First-principles data

r2SCAN run on MgZr8 (Cmcm), spin-orbit: if heavy finished: logarithmic mean energy of the phonons that couple in r2SCAN, with any correction for spin-orbit coupling = 13.7 meV, London penetration depth without defects in r2SCAN, with any correction for spin-orbit coupling = 110 nm, coherence length without defects in r2SCAN, with any correction for spin-orbit coupling = 109 nm, spread of the superconducting gap over the Fermi surface in r2SCAN, with any correction for spin-orbit coupling = 43 %, product of λ and the phonons' mean square energy in r2SCAN, with any correction for spin-orbit coupling = 137 meV², depairing current density without defects = 7.62 MA/cm²
DD-RSH-CAM with spin-orbit coupling run on Nb2O5 (diniobium pentoxide) (C2) finished: calculated excess of the least direct gap over the band gap by DD-RSH-CAM = 0.61 eV
r2SCAN run on NdMgHg (P-62m) (remark: 4f moments left out) finished: net magnetic moment = 0.00 μB per atom
r2SCAN+rVV10, quasi-harmonic to first order run on Ge3As2P (C2/m) finished: thermal expansion along c at 300 K by r2SCAN = 7.1 10⁻⁶/K
r2SCAN+rVV10 run on NbSeSCl2 (C2/m) finished: shear modulus = 17 GPa, Young's modulus = 44 GPa
Meep, on r2SCAN+U with the gap of HSE06 run on delafossite copper(I) gallium oxide (R-3m) finished: wire-grid extinction ratio at 193 nm = 24.7 dB, wire-grid transmittance at 193 nm = 28 %
r2SCAN run on NaIrIn5 (112) surface (P4/mmm) finished: surface energy = 0.67 J/m²
r2SCAN, at 300 K with vibrations run on BaTi2O5 (BT2) (C2) finished: volume at 300 K with vibrations by r2SCAN = 12.92 Å³ per atom [experimental value: volume = 12.70 Å³/atom (293 K, diffraction)]
r2SCAN run on Fe7Ga3 (C2/m) finished: bulk modulus = 152 GPa
r2SCAN run on MnCoCuGe2 (Pmma) finished: density = 7.94 g/cm³, energy above competing phases = 60 meV/atom, cohesive energy = 4.01 eV/atom, states at Fermi level = 0.39 per eV per atom
r2SCAN run on Na2In3Ge (Cm) finished: density = 4.95 g/cm³, energy above competing phases = 25 meV/atom, cohesive energy = 2.41 eV/atom, states at Fermi level = 0.26 per eV per atom
Boltzmann equation in r2SCAN+U+rVV10 run on NdCu3Fe4O12 (Im-3) finished: mean width of the phonons, as a share of their frequency, in r2SCAN+U with dispersion forces at 300 K = 1.42 %